First-principles data

MgZn2HgSe4 (Pmm2), +1% biaxial strain in the (001) plane, other dimensions held
functional: HSE06@PBE
theoretical band gap: 1.5 eV

CaCNi3 (Pm-3m, #221)
functional: GGA-PBE
net magnetic moment: 0.1 μB/atom

In2PAs (P3m1, #156), +1% (0001) biaxial strain
functional: r²SCAN
lattice constant a: 4.290 Å
lattice constant c: 20.69 Å
density: 5.070 g/cm³
mean distance to the nearest neighbour: 2.593 Å
shortest distance from In to its first shell of neighbours: 2.561 Å
longest distance from In to its first shell of neighbours: 2.643 Å

YFeF6 (P4_2/m, #84)
functional: r²SCAN
net magnetic moment: 0.6 μB/atom

LaYAl2O6 (P4/mmm, #123)
functional: GGA-PBE
lattice constant a: 3.764 Å
lattice constant c: 7.526 Å
density: 5.883 g/cm³
mean distance to the nearest neighbour: 2.026 Å

Cu2SnGeO4 (P-3m1, #164)
functional: MACE-MPA-0 (machine-learned potential)
shear modulus (Hill average): 29.84 GPa
Young's modulus (Hill average): 81.83 GPa
elastic constant C11: 129.6 GPa
elastic constant C12: 66.55 GPa
elastic constant C13: 89.23 GPa
elastic constant C33: 278.2 GPa

Hf3Nb2N5 (R-3m, #166)
functional: PET-OMat-S (machine-learned potential)
remark: without LO-TO splitting
highest zone-center phonon frequency: 530 cm-1

O3-sodium cobalt oxide (R-3m, #166), at 10 GPa
functional: GGA-PBE
remark: doubtful
mean electron effective mass: 1.13 m_e

ZrTa2Si6 (C222, #21), -1.6% (010) biaxial strain
functional: r²SCAN
lattice constant a: 4.791 Å
lattice constant b: 8.410 Å
lattice constant c: 6.554 Å
density: 7.818 g/cm³
mean distance to the nearest neighbour: 2.559 Å
shortest distance from Zr to its first shell of neighbours: 2.632 Å

In5Al3N8 (C2/m, #12), +1% (010) biaxial strain
functional: GGA-PBEsol
hole mass (harmonic mean over directions): 0.685 m_e
energy relative to the unstrained cell: 2.807 meV/atom
mean in-plane stress, positive in tension: 4.191 GPa

Hf3Ti3NiAl2 (Amm2)
functional: RPBE
volume: 18 Å³/atom

bayerite H3AlO3
functional: HSE06@PBE
theoretical band gap: 7.5 eV

Mn3Co2Ni (P4/mmm, #123)
functional: MEAM (force field)
remark: without LO-TO splitting
highest zone-center phonon frequency: 281 cm-1

La3Pt3Sb4 (I-43d, #220), cell parameters taken from La3Pt3Bi4
functional: GGA-PBEsol
density of states within about 0.4 eV of the Fermi level: 0.814 states/eV per atom

2H-stannic sulfide (P-3m1, #164)
functional: PET-OMat-S+D3(BJ) (machine-learned potential)
shear modulus (Hill average): 22.89 GPa
Young's modulus (Hill average): 57.16 GPa
elastic constant C11: 133.8 GPa
elastic constant C12: 35.83 GPa
elastic constant C13: 14.89 GPa
elastic constant C33: 30.99 GPa
expt.: C33 39 GPa (2H (also labelled 1T), trigonal berndtite, single crystal, 295 K, rho*v_L^2 from time-domain Brillouin scattering velocity)

Cd5ZnO6 (P-3m1, #164), at 10 GPa
functional: HSE
remark: doubtful: the step to a band edge, which was taken from another method's bands, may not hold here
theoretical smallest direct gap: 1.230 eV

Sr2MnFeO6 (P4/mmm, #123), +1.6% biaxial strain parallel to (100), zero out-of-plane strain
functional: GGA-PBEsol
density of states within about 0.2 eV of the Fermi level: 0.281 states/eV per atom
largest spin moment on one atom: 2.924 μB
energy relative to the unstrained cell: 6.298 meV/atom
mean in-plane stress, positive in tension: 6.040 GPa

KLiAu2S2 (Amm2, #38), -0.8% (001) biaxial strain
functional: r²SCAN+D3(BJ)-ATM
lowest optical phonon at the zone centre (negative if imaginary): -142.4 cm⁻¹

Ti2Nb2Si3Ge (Pmm2, #25)
functional: GGA-PBEsol
volume: 15 Å³/atom

In4SeS3 (P3m1, #156)
functional: DFT-LDA
volume: 26 Å³/atom

Cd3Se2Te (Cmc2_1, #36), under uniaxial strain of -3.6% in the [100] direction
functional: HSE06@PBE
theoretical band gap: 1.3 eV

hcp Ru (P63/mmc), +2.25% biaxial strain in the (0001) plane
functional: EAM (force field)
volume: 14 Å³/atom
expt.: unstrained Ru (P63/mmc): volume 13.55 Å³/atom (diffraction)

tetradymite-type Sb2SeTe2, +1.5% biaxial strain parallel to (0001), zero out-of-plane strain
functional: DFT-LDA
lowest optical phonon at the zone centre (negative if imaginary): 51.45 cm⁻¹

Mn2AgZn (P4/mmm)
functional: PET-OMat-S (machine-learned potential)
remark: not the ground state
shear modulus (Hill average): 40.90 GPa
Young's modulus (Hill average): 105.8 GPa
elastic constant C11: 132.6 GPa
elastic constant C12: 45.62 GPa
elastic constant C13: 75.43 GPa
elastic constant C33: 113.1 GPa